DFT results

DFT (PBEsol) run on ZrRuN2 (zirconium ruthenium nitride) in R-3m, #166, at 10 GPa finished: volume = 10.0 Å³ per atom
DFT (LDA) run on Sb2S3 in R-3m, #166 finished: volume = 22.7 Å³ per atom [experiment: Sb2S3 (Pnma): volume 24.37 Å³/atom (diffraction)]